First-principles data

BaSrZr2O6 (Amm2) by PET-OMat-S (machine-learned potential) => mean atomic volume 14.9 Å³/atom
Sc3GaAlN5 (Cm) by DFT-PBEsol => electron effective mass m* 0.35 mₑ
TaNb2C3 (Immm), +1.5% [010]/[100] shear strain by DFT-PBE => theoretical VBM–CBM gap 0.00 eV
TiNi3GeSi3 (Pm) by DFT-PBE => smallest first-neighbour distance of germanium 2.371 Å, largest Ge–ligand distance in the first coordination shell 2.736 Å
Nb3W3Co6Pt (Cm) by DFT (LDA) => density of electronic states g(E) within roughly 0.4 eV on either side of the Fermi level 1.060 states/eV per atom
In2Ga2N3Sb (Pm) by PET-MAD-S 1.6 (machine-learned potential) => formation energy -0.06 eV/atom
TiGeO4 (Cmmm), biaxially strained by -0.8% in the (001) plane by DFT-PBE => elastic strain energy 1.635 meV per atom, avg. in-plane stress (+ = tension) -2.844 GPa
HgCd2S2Se (P3m1) by LAK => mean atomic volume 28.2 Å³/atom
YAl2InN4 (I-4m2) by DFT-PBEsol => electron effective mass m* 0.16 mₑ
In3GaTe2Se2 (P3m1), biaxially strained by +1.6% in the (0001) plane by r2SCAN+D3(BJ) => mean atomic volume 32.1 Å³/atom
Fe3Mn4Pt (I4/mmm) by DFT-r2SCAN (remark: doubtful: a missing or small moment may come from starting with too little spin, or none) => density of electronic states g(E) within roughly 0.2 eV on either side of the Fermi level 1.404 states/eV per atom
olivine LiCdPO4, uniaxial strain ε = -0.75% along [100] by DFT-PBEsol (remark: doubtful) => harmonic average of the effective mass of holes over crystal directions 2.401 mₑ
RhNiCuAl3 (Amm2) by DFT-r2SCAN => theoretical VBM–CBM gap 0.00 eV
Ru5Pt (Pmmn) by DFT-PBEsol => mean atomic volume 13.6 Å³/atom
palladium disulfide (Pbca) by DFT (LDA) => mean atomic volume 17.6 Å³/atom; vs measured: volume = 18.99 Å³/atom (diffraction)
Mo2ReS5Se, sheet by DFT-r2SCAN (remark: doubtful) => density of electronic states g(E) within roughly 0.2 eV on either side of the Fermi level 0.348 states/eV per atom